At the HSE06 level, cubic BAs in F-43m (under +3.38% shear between [110] and [001]) shows a calculated minimum direct energy gap of 3.666 eV. Measurements on unstrained BAs (zinc blende, F-43m) find a smallest direct gap of 4.12 eV (300 K, spectroscopic ellipsometry).